Computed values

We ran r2SCAN+rVV10 on rhombohedral Cu2RuBr6 [R-3] and found that its net magnetic moment μ is 0.2 μ_B/atom.
We ran MS1 on CaRh2O6 [P-31m] and found that its net magnetic moment μ is 0.4 μ_B/atom.
We ran optB86b-vdW on Mn2FeSi [Pmmm] (remark: doubtful) and found that its net magnetic moment μ is 0.5 μ_B/atom.
When tetragonal Sc2TiInO [P4/mmm] is calculated with WC, the net magnetic moment μ is 0.1 μ_B/atom.
We ran HSE on A15 V3Au (same cell size and shape as V3Ga) and found that its net magnetic moment μ is 0.6 μ_B/atom.
When Ti3Zn2Cd [Cmmm] (on the lattice of Ti3Zn2Ga) is calculated with r2SCAN+D3(BJ), the net magnetic moment μ is 0.4 μ_B/atom.
We ran GGA-PBEsol on Fe3PbSb2 [P-6m2] and found that its net magnetic moment μ is 1.1 μ_B/atom.
We ran GGA-PBEsol on orthorhombic MnCo4InGa2 [Pmmm] and found that its net magnetic moment μ is 0.6 μ_B/atom.
We ran LDA (VWN) on 2H-VTe2 [P63/mmc] and found that its net magnetic moment μ is 0.3 μ_B/atom.
When MnAlF5 [Immm] (+2.4% biaxial strain in the (100) plane, other dimensions held) is calculated with GGA-PBEsol, the net magnetic moment μ is 0.7 μ_B/atom.
We ran r2SCAN+rVV10 on Fe2InB2 [Cmmm] (remark: not the ground state) and found that its net magnetic moment μ is 0.6 μ_B/atom.
When monoclinic TiVS3Se [Cm] is calculated with optB86b-vdW, the net magnetic moment μ is 0.2 μ_B/atom.
When tetragonal ordered MnCo2Al1.5In1.5 [I4/mmm] is calculated with r2SCAN+rVV10, the net magnetic moment μ is 0.8 μ_B/atom.
Experiment gives Mn3Ge (D0_22, I4/mmm) a saturation moment per atom of 0.23 μB (298 K, composition Mn3.4Ge). We ran OFR2 on hexagonal Mn3Ge [P63/mmc] and found that its net magnetic moment μ is 2.4 μ_B/atom.
We ran HSE12 on rhombohedral OsTlCl6 [R-3m] and found that its net magnetic moment μ is 0.0 μ_B/atom.
We ran LDA on Heusler FeCo2In and found that its net magnetic moment μ is 1.2 μ_B/atom.
We ran r2SCAN+D3(BJ)-ATM on K2TiRuF6 [Fm-3m] (remark: doubtful) and found that its net magnetic moment μ is 0.2 μ_B/atom.
We ran GGA-PBEsol on orthorhombic Sr2CuPdCl8 [Fmmm] (remark: not the ground state; doubtful: two programs disagree under PBEsol) and found that its net magnetic moment μ is 0.1 μ_B/atom.
When CoNi3 (alloy, Fm-3m) is measured, the saturation moment per atom is 0.9625 μB (magnetic induction). When rhombohedral CoNi3 [R-3m] is calculated with r²SCAN, the net magnetic moment μ is 1.0 μ_B/atom.
When cubic TiNbMn4 [F-43m] is calculated with SCAN (remark: doubtful), the net magnetic moment μ is 0.9 μ_B/atom.
We ran GGA-PBEsol on YTiAg4 [Cmmm] (on the lattice of YScAg4) and found that its net magnetic moment μ is 0.1 μ_B/atom.
We ran r²SCAN on cubic Fr2MnCl6 [Fm-3m] and found that its net magnetic moment μ is 0.3 μ_B/atom.
Experimentally, FeGe (cubic B20, P213) has a saturation moment per atom of 0.5 μB. When hexagonal FeGe [P6/mmm] is calculated with r2SCAN-L, the net magnetic moment μ is 0.7 μ_B/atom.
We ran optB86b-vdW on hexagonal Hf2TiMnAl3 [P6mm] and found that its net magnetic moment μ is 0.2 μ_B/atom.
When tetragonal rutile VO2 (+1.5% (110) biaxial strain, out-of-plane dimension fixed) is calculated with HSE, the net magnetic moment μ is 0.3 μ_B/atom.
We ran HSE on InFeB2O6 [R-3] (+2% uniaxial strain along [11-20]) (remark: not the ground state) and found that its net magnetic moment μ is 0.5 μ_B/atom.
When monoclinic Hf2Zr2TiCrN6 [C2] is calculated with rev-vdW-DF2 (remark: not the ground state), the net magnetic moment μ is 0.2 μ_B/atom.
We ran PBEsol+SOC on tetragonal MgSc3Mn2 [P4/mmm] and found that its net magnetic moment μ is 0.5 μ_B/atom.
When trigonal HfV4Se10 [P-3m1] is calculated with HSE, the net magnetic moment μ is 0.3 μ_B/atom.
We ran r²SCAN on triclinic MnAl2S2Se2 [P1] and found that its net magnetic moment μ is 0.7 μ_B/atom.
We ran optB86b-vdW+SOC on cubic Ni4N (-2.4% (001) biaxial strain, out-of-plane dimension fixed) and found that its net magnetic moment μ is 0.2 μ_B/atom.
Measurements on TiCo2Al (Fm-3m) find a saturation moment per atom of 0.177 μB (at 4.2 or 5 K). We ran WC on L21 TiCo2Al and found that its net magnetic moment μ is 0.2 μ_B/atom.